DFT results

B1WC run on trigonal ordered In₀.₅Ga₀.₅N [#156], pressure: 3 GPa finished: calculated lowest direct band-gap energy E_dir = 1.537 eV [measured: In0.5Ga0.5N (alloy, wurtzite, P63mc): band gap 1.75 eV (film, 295 K, optical absorption)]
LDA run on tetragonal ordered RuGe₀.₂Si₀.₈ [#123] finished: DOS within ~0.2 eV of E_F = 0.107 states/eV per atom
rVV10 run on monoclinic Be₂F₃I [#8] (remark: without LO-TO splitting) finished: highest Γ-point phonon frequency = 989 1/cm
HSE06 run on orthorhombic Au₂Zn [#36] finished: volume = 17.0 A^3/atom